{"compound": "ZnMg2Ba3", "space_group": "P4/mmm", "method": "optB86b-vdW", "density of states within about 0.2 eV of the Fermi level [states/eV per atom]": 0.871}
{"compound": "Zn2BaGe2", "space_group": "I4/mmm", "method": "HSE", "formation energy [eV per atom]": -0.43}
{"compound": "GaSn", "space_group": "C2/m", "method": "TM", "density of states within about 0.2 eV of the Fermi level [states/eV per atom]": 0.466}
{"compound": "GaAl4NAs4", "space_group": "I-4", "method": "r2SCANh", "calculated band gap [eV]": 2.14}
{"compound": "PtZrGe", "space_group": "P-62m", "method": "SCAN+rVV10", "density of states within about 0.2 eV of the Fermi level [states/eV per atom]": 0.369}
{"compound": "ordered In0.75Al0.25P", "space_group": "I-42m", "method": "DD-RSH-CAM", "calculated band gap [eV]": 1.95, "experimental value": "In0.75Al0.25P (alloy, P63mc): band gap 2.05 eV (nanostructure, 300 K, cathodoluminescence)"}
{"compound": "InRhHf4", "space_group": "P4/mmm", "system": "(001)-plane biaxial strain: +1.2%", "method": "r2SCAN+rVV10", "calculated band gap [eV]": 0.00}
{"compound": "Zr2N", "space_group": "R-3m", "method": "r²SCAN", "density of states within about 0.2 eV of the Fermi level [states/eV per atom]": 0.703, "mean Fermi velocity [10⁵ m/s]": 3.926, "Drude plasma energy (mean over directions) [eV]": 4.618, "Drude plasma energy (in the basal plane) [eV]": 4.466, "Drude plasma energy (along c) [eV]": 4.908, "resistivity times mean free path, ρλ (mean over directions) [10⁻¹⁶ Ω m²]": 10.46}
{"compound": "VMoC2", "space_group": "P63/mmc", "method": "SCAN", "remark": "doubtful: it includes the strain energy of another functional's geometry", "formation energy [eV per atom]": -0.21}
{"compound": "ordered BeCdZn0.5Hg0.5S3", "space_group": "Cm", "system": "sheared by +2.25% between the [100] and [010] axes", "method": "GGA-PBEsol", "remark": "doubtful", "static dielectric constant": 10.9}
{"compound": "Ba2CuO3", "space_group": "Immm", "system": "+1.5% biaxial strain in the (001) plane, other dimensions held", "method": "GGA-PBEsol", "density of states within about 0.2 eV of the Fermi level [states/eV per atom]": 0.117, "energy relative to the unstrained cell [meV/atom]": 4.530, "mean in-plane stress, positive in tension [GPa]": 2.805}
{"compound": "Pb2Cd2S3Te", "space_group": "Cm", "system": "+0.8% uniaxial strain along [010]", "method": "GGA-PBEsol", "remark": "doubtful: this method may have relaxed the cell to another structure than the given one; without LO-TO splitting", "highest zone-center phonon frequency [cm⁻¹]": 228}